First-principles data

SrAu2 (No. 191); PBEsol; average volume per atom: 24.7 A^3/atom; vs experimental value: SrAu2 (Imma): volume = 24.15 Å³/atom (diffraction)
C6H2F4O2 (No. 14), +2% biaxial strain in the (010) plane; MS1; effective mass of electrons: 0.62 m_e
Mg2Ge3ZnS6 (No. 10); r2SCAN+D3(BJ); average DOS within approximately ±0.4 eV of the Fermi level: 0.038 states/eV per atom
GaBAs2 (No. 26); HSE06; calculated bandgap: 0.81 eV
K3SiH7 (No. 127); PBEsol; calculated Eg (direct): 2.924 eV
C24H56BiI9N4 (No. 2), +3% uniaxial strain along [010], other dimensions held; PBEsol (remark: doubtful); hole effective mass (harmonic mean over directions): 3.093 m_e
AlB2-type MnB2 (P6/mmm); SCAN (remark: not the ground state); average DOS within approximately ±0.2 eV of the Fermi level: 0.437 states/eV per atom; mean magnitude of the group velocity on the Fermi surface: 3.802 10⁵ m/s; spin polarization ratio near the Fermi energy: 37.03 %; max. atomic spin moment ms: 2.808 μ_B; vs experimental value: ordered moment = 2.6 μB (powder, for Mn, neutron diffraction)
cotunnite (lead dichloride) (No. 62); PET-OMat-S (machine-learned potential); average volume per atom: 28.2 A^3/atom; vs experimental value: volume = 25.91 Å³/atom (diffraction)
NbCu7 (No. 225), +0.8% biaxial strain in the (001) plane; r2SCAN; spin polarization ratio near the Fermi energy: 36.80 %
BaCuSb (No. 194), +1.5% biaxial strain in the (10-10) plane; PBEsol (remark: doubtful); c lattice constant: 9.551 angstrom; lattice strain Δd/d0 of the (10-10) planes: -1.003 %; vs experimental value: unstrained BaCuSb (BeZrSi type, P63/mmc): a = 4.614, c = 9.412 Å
MnTe (P42/mnm); PBEsol (remark: not the ground state); ρ: 4.755 g cm⁻³; mean distance to the closest neighbouring atom: 2.692 angstrom; unit-cell edge length a: 7.510 angstrom; c lattice constant: 4.521 angstrom; mean bond length between the Mn site and its 4 nearest neighbours: 2.709 angstrom; vs experimental value: MnTe (hexagonal, P63/mmc): density = 6 g/cm³ (298 K)
Y2GaInN4 (Cmmm); HSE06; ρ: 6.537 g cm⁻³; mean bond length between the Ga site and its 6 nearest neighbours: 2.351 angstrom
Mo2IrO6 (No. 164); HSE06 (remark: not the ground state); average DOS within approximately ±0.2 eV of the Fermi level: 0.113 states/eV per atom; spin polarization ratio near the Fermi energy: 8.07 %; max. atomic spin moment ms: 1.438 μ_B
Ag2Te3 (No. 71); PBEsol; average DOS within approximately ±0.2 eV of the Fermi level: 0.279 states/eV per atom
TiCr2AlC2 (P63/mmc), at 5 GPa; PBEsol+DMFT; max. long-lived d moment (PM state): 0.494 μ_B; max. instantaneous d moment: 1.956 μ_B; quasiparticle mass renormalisation: 1.477
Ag2CuNTe4 (I-4); WC; average DOS within approximately ±0.4 eV of the Fermi level: 0.481 states/eV per atom
Au2GeO3 (No. 11); r2SCAN+D3(BJ) (remark: doubtful: it includes the strain energy of another functional's geometry); ΔEf: -0.71 eV per atom
ZnGa2S4 (Fd-3m); evGW0@r2SCAN; calculated bandgap: 2.58 eV
CsAgC2 (No. 131); TM; ΔEf: 0.43 eV per atom
Na2NbVS4 (No. 187); PBEsol; bulk modulus B: 82 GPa
CoFe8Pt3 (No. 10); HSEsol; average DOS within approximately ±0.4 eV of the Fermi level: 0.288 states/eV per atom; spin polarization ratio near the Fermi energy: -36.74 %; max. atomic spin moment ms: 3.435 μ_B
Ni3CuAl6 (P3m1); HSE06 (remark: doubtful: it includes the strain energy of another functional's geometry); ΔEf: -0.59 eV per atom
PbSrTi2O6 (No. 123); LDA; calculated Eg (direct): 1.982 eV
Na2TlNbO4 (No. 121); GW (G0W0@PBEsol); calculated bandgap: 4.82 eV